Computed values

C15 CaPd₂ (space group Fd3̄m), neutral calcium vacancy, palladium-rich, 24 atoms/cell
functional: SevenNet-l3i5 (machine-learned potential)
E_form: 0.09 eV

L12 TiCo₃
functional: DFT-PBEsol
average DOS within approximately ±0.2 eV of the Fermi level: 1.364 states/eV per atom
mean Fermi speed: 2.267 10⁵ m/s
spin polarization near the Fermi level: -36.54 %
largest local magnetic moment (spin contribution): 0.899 μB

germanane (GeH) (space group P3̄m1), freestanding sheet, layer count 2
functional: MS2
IP: 5.08 eV

beta-Ge₃N₄, neutral copper interstitial, nitrogen-rich, 28 atoms/cell
functional: DFT-PBE
E_form: 3.10 eV

tetragonal yttrium copper arsenide (YCuAs₂) (space group P4/nmm)
functional: DFT-r2SCAN
cell length a: 3.882 Å
cell parameter along the c axis: 9.942 Å
lab value: a = 3.888, c = 9.881 Å (293 K, diffraction)

Cd5STe4 (space group R3m), (11-20) surface, 6.9 Å film
functional: DFT-PBE
mean nearest-neighbor separation: 2.727 Å
slab thickness d between the centres of the outermost atoms: 5.109 Å
minimum nearest-neighbour distance: 2.494 Å

Na3Li5Se4 (space group P-43m)
functional: DFT-PBE
static εr: 10.3

sodium niobium oxide (NaNbO₃), thin (101̄1)-oriented layer, ~9 Å thick, outermost O replaced by S
functional: HSE06@PBE
IP: 7.13 eV

trigonal ordered Si₀.₅Ge₀.₃₇₅Sn₀.₁₂₅ (space group P3m1), arsenic at the germanium position (site 1 of 3), 1 out of 12
functional: DFT-r2SCAN
average DOS within approximately ±0.4 eV of the Fermi level: 0.157 states/eV per atom

orthorhombic vanadium tantalum molybdenum silicide (V₂TaMoSi₄) (space group Pmm2), zirconium at the vanadium position (next to 6 Si, 4 Ta and 2 V), 25% Zr doping
functional: DFT-PBE
average DOS within approximately ±0.4 eV of the Fermi level: 0.573 states/eV per atom

pyrite-type PdSe₂
functional: DFT-PBEsol
cell length a: 6.151 Å
crystal density: 7.545 g cm⁻³
mean nearest-neighbor separation: 2.490 Å
minimum nearest-neighbour distance: 2.449 Å
lab value: PdSe2 (distorted pyrite-type orthorhombic, Pbca): density 6.77 g/cm³

(112̄0) hexagonal ordered Sc₀.₅Al₀.₅N surface (space group P6̄m2), 7.0 Å slab
functional: DFT-HSE06
theoretical E_gap: 2.07 eV

orthorhombic strontium tin oxide (SrSnO₃) (space group Imma)
functional: MACE-MPA-0+D3(BJ) (machine-learned potential)
V/N: 13.5 Å³ per atom
lab value: SrSnO3 (Pnma): volume 13.07 Å³/atom (diffraction)

hafnon (HfSiO₄), (110) face, 9.4 Å slab
functional: HSE06@PBE
theoretical Eg (direct): 6.171 eV

(100) monoclinic ordered W₀.₅Mo₀.₅Si₂ surface (space group C2/m), 15.6 Å slab
functional: revPBE
remark: doubtful: it includes the strain energy of another functional's geometry
surface energy γ: 2.43 J/m2

Bi3TeSe2 (space group P3m1), neutral Bi vacancy (site 6 of 6), 36-atom cell, from the pure elements
functional: DFT (LDA)
remark: doubtful
E_form: 2.41 eV